formula; symmetry; system; method; remark; calculated lowest direct bandgap [eV]; observed
AtCl3; No. 36; shear strain of +5.4% between the [100] and [001] directions; PBEsol; -; 1.189; -
CuSc3N2S2; No. 115; -; HISS; -; 3.542; -
MgBeSi2As4; I-4; -; HSE06; -; 1.819; -
ScAl3N4; No. 6; biaxial ε∥ = +2%, (100) plane; LDA; -; 3.369; -
Mg2Zn2S3Te; No. 156; P = 2 GPa; SCAN; -; 0.625; -
B2NP; No. 122; biaxial ε∥ = -2.4%, (001) plane; PBEsol; -; 2.490; -
15R-zinc monosulfide; -; biaxial ε∥ = +1.5%, (0001) plane; HSE06; doubtful: a label or description may not fit the structure that was computed; 3.328; unstrained ZnS (zinc blende, F-43m): band gap 3.68 eV (direct, bulk)
Al2PAs; No. 115; P = 1 GPa; HSE06; -; 2.140; -
InGa3NP2As; No. 25; biaxial ε∥ = +1.5%, (001) plane; HSE06; -; 0.715; -
Al5AsSb4; R3m; +3% uniaxial strain along [1-100]; DD-r²SCANH+SOC; -; 0.918; -
Ba3Ga4O9; No. 166; -; DD-r²SCANH; -; 4.861; -
AlB2N3; No. 44; -; HSE06; -; 4.820; -
RbCaCO3F; P-6m2; -; LDA; -; 4.274; -
HfPtSe3Te; No. 156; -; vdW-DF2; -; 0.788; -
Sr2LaNbO6; C2/m; on the lattice of Ba2LaNbO6; HSE06; -; 4.673; -
MgCa2F6; No. 162; under uniaxial strain of +1.5% in the [0001] direction; LDA; -; 6.864; -
BaO (baria); No. 136; -; HISS+SOC; -; 3.713; BaO (NaCl type, Fm-3m): smallest direct gap 3.98 eV (single crystal, 2 K, direct gap at X point)
Hf2PtNiGe2; P-4m2; -; HSE06; -; 0.916; -
GaAl3N2P2; No. 6; under uniaxial strain of +4.5% in the [001] direction, other dimensions fixed; evGW@r²SCAN; -; 2.033; -
ZrS2; R-3m; at 2 GPa; HSEsol; -; 2.188; -
SiC (carborundum); No. 187; under uniaxial strain of -0.5% in the [11-20] direction; rev-vdW-DF2; -; 1.838; unstrained SiC (3C, F-43m): smallest direct gap 6.0 eV (298 K)
wurtzite boron monoarsenide; -; P = 12 GPa; AM05; -; 2.498; BAs (F-43m) at ambient pressure: smallest direct gap 4.12 eV (298 K, ellipsometry)
ScGe2NbO8; No. 119; at the lattice parameters of YGe2NbO8; mBJ; -; 3.896; -
Cu2ZnBr4; No. 121; -; DD-PBE0; -; 3.466; -
Cs2TiCl6; Fm-3m; -; DD-r²SCANH; -; 5.153; -
Rb2GeSeTe; No. 11; -; r²SCAN; -; 1.305; -
Pb2HgSn3Se6; No. 12; under uniaxial strain of -2% in the [010] direction; ωB97X; -; 4.933; -
CaTa2O6 (calcium metatantalate); No. 12; -; PBE0; -; 6.482; -
BaMgZrSe4; P4/nbm; -; optB88-vdW; -; 2.345; -
SrInGeH; No. 156; -; evGW0@r²SCAN; -; 1.253; -
Ba2SrV2O8; No. 166; -; AM05; -; 4.048; -
Ba2WO5; No. 62; under uniaxial strain of +2% in the [001] direction; DSH; -; 5.548; unstrained Ba2WO5 (Pnma): band gap 3.9 eV (powder, UV-vis diffuse reflectance)